{"formula": "tetragonal CdCaGe2N4", "sg": "I-4", "xc": "r²SCAN", "r2SCAN high-frequency relative permittivity": 5.78}
{"formula": "hexagonal Mg3BN3", "sg": "P6_3/mmc", "xc": "r²SCAN", "r2SCAN high-frequency relative permittivity": 3.84}
{"formula": "orthorhombic ScCuSrS3", "sg": "Cmcm", "xc": "r²SCAN", "r2SCAN high-frequency relative permittivity": 6.80}
{"formula": "orthorhombic AlLuO3", "sg": "Pnma", "xc": "r²SCAN", "r2SCAN high-frequency relative permittivity": 3.82}
{"formula": "monoclinic AlCuCa2As2Se", "sg": "P2/m", "xc": "r²SCAN", "r2SCAN high-frequency relative permittivity": 8.64}
{"formula": "rhombohedral Th3CO4", "sg": "R-3m", "xc": "r²SCAN", "r2SCAN high-frequency relative permittivity": 6.58}
{"formula": "monoclinic AlGa2InO6", "sg": "C2/c", "xc": "r²SCAN", "r2SCAN high-frequency relative permittivity": 3.64}
{"formula": "A-type Dy2O3", "xc": "r²SCAN", "r2SCAN high-frequency relative permittivity": 4.17, "experiment": "Dy2O3 (phase not stated): electronic permittivity = 3.42 (optical-region permittivity, evaporated thin film, amorphous or polycrystalline)"}
{"formula": "ZnSb2O4", "sg": "P42/mbc", "xc": "r²SCAN", "r2SCAN high-frequency relative permittivity": 4.50}
{"formula": "α-AlLiO2", "xc": "r²SCAN", "r2SCAN high-frequency relative permittivity": 2.91}
{"formula": "tetragonal Cu2CaO2", "sg": "I4_1/amd", "xc": "r²SCAN", "r2SCAN high-frequency relative permittivity": 6.05}
{"formula": "rutile SnO2", "sg": "P42/mnm", "xc": "r²SCAN", "r2SCAN high-frequency relative permittivity": 4.09, "experiment": "electronic permittivity = 4.05 (average over crystal directions)"}